Calculated properties

[r2SCAN] SnTiS₄ [Imma], (110) surface, 10.2 Å slab: ionization potential = 6.52 eV
[SevenNet-0+D3(BJ) (machine-learned potential)] Sn₃GeO₈ [Pmmm], neutral missing O atom (v_O) (site 1 of 4), pure-element reservoirs, 24-atom supercell: defect formation energy = 3.94 eV
[PBE] zinc-blende mercury(II) telluride: lattice constant a = 6.656 Å [observed: a = 6.46 Å]
[LDA] BaSnF4 [P4/nmm]: calculated band gap = 3.47 eV
[r2SCAN] PbSnSTe [Pmmn], (100) surface, 8.7 Å film: ionization potential = 4.29 eV
[PBEsol] strontium titanium trioxide [P4/mbm], F substitutional on O (F_O) (site 2 of 2), on 1 of 18 sublattice sites: lattice constant a = 5.508 Å, lattice constant c = 3.926 Å, mean distance from the doped site to its 2 nearest neighbours = 2.091 Å, change in volume per atom = 0.735 %
[r2SCAN+D3(BJ)] Ga3AlPAs3 [R3m], neutral P vacancy, 32-atom cell, from the pure elements (remark: doubtful: it includes the strain energy of another functional's geometry): defect formation energy = 3.62 eV
[PBEsol] AuPt₇ [Fm3̄m]: density of states within about 0.4 eV of the Fermi level = 1.266 states/eV per atom
[PET-OMat-S (machine-learned potential)] Sc3B2Al3N8 [Pm]: volume = 10.9 Å³ per atom
[PBE] Ti2Ni2GeSi [Pmn21], (100) surface, 3.7 Å film: work function = 4.38 eV
[PET-OMat-S (machine-learned potential)] NiCo₂Fe₃ [Cmmm]: volume = 11.4 Å³ per atom
[PBEsol] Pd₅La [P6/mmm], neutral missing La atom (v_La), 36 atoms per supercell: mean outward shift of the defect site's first shell of neighbours = -0.020 Å, largest shift of a host atom = 0.113 Å
[PBEsol] Ta3GeSi5 [C2], (001) surface, 6.6 Å film: density of states within about 0.2 eV of the Fermi level = 0.746 states/eV per atom
[LDA] TaSiC2 [P63mc], B substituting for Si, 1 in 8: density of states within about 0.4 eV of the Fermi level = 0.333 states/eV per atom
[r2SCAN] tritin tetranitride [P31c], Ga substitutional on Sn (Ga_Sn) (site 1 of 2), on 1 of 12 sublattice sites (remark: doubtful: it includes the strain energy of another functional's geometry): substitution energy = 0.47 eV
[PBE] antifluorite dipotassium hexachloroplatinate [Fm3̄m], (111) surface, 11.5 Å slab: ionization potential = 6.70 eV
[PBE] AgYF₄ [R3̄m]: lowest optical phonon at the zone centre (negative if imaginary) = 58.96 cm⁻¹
[LDA] Ta2O5 [Cmmm]: lattice constant a = 3.821 Å, lattice constant b = 12.95 Å, lattice constant c = 3.848 Å
[PBEsol] TiHfC₂ [R3̄m], (101̄0) surface, 4.6 Å slab: work function = 3.75 eV
[PET-OMat-S (machine-learned potential)] Cd₅STe₄ [R3m]: energy of formation = -0.47 eV per atom
[HSE06] Pt₂SnS₂Te₄, atomically thin sheet: electron affinity = 4.12 eV
[PBEsol] rock-salt stannous selenide [Fm3̄m]: volume = 26.1 Å³ per atom [observed: volume = 27.27 Å³/atom (diffraction)]
[SCAN] Sn₆V₄Nb₂Y [C222] (remark: doubtful: it includes the strain energy of another functional's geometry): energy of mixing from YNb6Sn6 and YV6Sn6 in the P6/mmm structure = 12.93 meV/atom
[HSE06@PBE] zirconium(IV) oxide, (100) surface slab, ≈10 Å thick, O → S substitution at the outermost O sites: calculated band gap = 2.54 eV